At the DFT (PBEsol) level, K2Pt (space group Fm-3m) shows a ρ_calc of 4.327 g/cm3, a ⟨dNN⟩ of 3.241 Å, an a of 7.486 Å and a ⟨dNN⟩ (Pt site, 8-fold coordination) of 3.241 Å.

According to DFT (PBE), HfGeN2 (space group P-6m2) has a computed energy band gap of 0.00 eV.

According to DFT (PBEsol), Mo2SbP (space group P-6m2) has an electrical resistivity at 300 K of 22.1 μΩ-cm.

According to r2SCAN meta-GGA, cubic lithium iodide has an atomic volume of 27.2 Å³ per atom. When it is measured, the volume is 27.00 Å³/atom (diffraction).